First-principles data

MS-PBEl run on HfRhSi, thin (100)-oriented layer, thickness: approx. 13 Å finished: computed VBM–CBM gap = 0.00 eV
SG4 run on CaMgPd, (100) film, about 14 Å thick, with Cd for the outermost Mg finished: computed VBM–CBM gap = 0.00 eV
r2SCAN meta-GGA run on ScInGaAlO6 (space group R3, no. 146) finished: computed VBM–CBM gap = 3.37 eV
r2SCAN meta-GGA run on YNbN2 (space group P63/mmc) (remark: doubtful: the gap is so narrow that the bands may be crossed or inverted) finished: computed VBM–CBM gap = 0.07 eV
HSEsol run on AuAgIn, thin (001)-oriented layer, thickness: approx. 9 Å finished: computed VBM–CBM gap = 0.00 eV
HISS run on zirconium(IV) sulfide (ZrS2) (space group R-3m, no. 166), 2D form, 2-layer slab finished: computed VBM–CBM gap = 2.31 eV; vs measured: bulk ZrS2 (P-3m1): band gap = 1.78 eV (single crystal, optical absorption)
TASK run on Fr2SbAs2 (space group C2/m) finished: computed VBM–CBM gap = 1.03 eV
HSE12s run on Sc4ZrNi5 (space group P4/mmm, no. 123), (101)-oriented surface, film 9.2 angstroms in thickness finished: computed VBM–CBM gap = 0.00 eV
DFT-LDA run on ZrSn3O8 (space group I-42m, no. 121) finished: computed VBM–CBM gap = 1.98 eV
SCAN+rVV10 run on PdSnS (space group P213), (001) surface, 12.2 Å film finished: computed VBM–CBM gap = 0.32 eV
r2SCAN+rVV10 run on V2AlGa2 (space group P1, no. 1) finished: computed VBM–CBM gap = 0.00 eV
HSE06 hybrid DFT run on Ba2TiSnO6 (space group Fm-3m, no. 225) finished: computed VBM–CBM gap = 4.45 eV
HSE06 hybrid DFT run on W4Rh5Zn (space group P4/mmm, no. 123), (110)-oriented surface, film 3.9 angstroms in thickness finished: computed VBM–CBM gap = 0.00 eV
rev-vdW-DF2 run on pyrite-type GeN2 (space group Pa-3, no. 205), (001)-oriented surface, film 7.0 angstroms in thickness finished: computed VBM–CBM gap = 0.76 eV
HSE06 hybrid DFT run on Na4AgCl5 (space group R-3m, no. 166) finished: computed VBM–CBM gap = 4.56 eV
sX-LDA run on β-RbCO2 finished: computed VBM–CBM gap = 4.59 eV